Simulation summary

We ran MACE-MPA-0 (machine-learned potential) on NiCuAl2 in P4/mmm and found that its mean atomic volume is 12.5 A^3/atom.
When ordered Ge0.5Si0.5O2 in #20 is calculated with PBEsol, the mean atomic volume is 14.6 A^3/atom.
We ran PBE+U on calcite CaCO3 and found that its mean atomic volume is 12.7 A^3/atom. Experiment gives it a volume of 12.26 Å³/atom (diffraction).
We ran PET-OMAD-S (machine-learned potential) on α-quartz GeO2 in #152 and found that its mean atomic volume is 13.6 A^3/atom. When GeO2 (P3121) is measured, the volume is 13.53 Å³/atom (diffraction).